Calculated properties

1. NaLi2GaF6 [R3]: r2SCAN E_f -3.05 eV/atom
2. Mg2Pt [I4/mcm]: PBEsol E_f -0.67 eV/atom [experimental value: formation enthalpy -196 kJ/mol, or -0.676 eV per atom (at 298 K, by solution calorimetry)]
3. Rb2PbGeBr6 [Pc]: PBE E_f -1.20 eV/atom
4. YAuGa [Pnma]: PBE E_f -0.84 eV/atom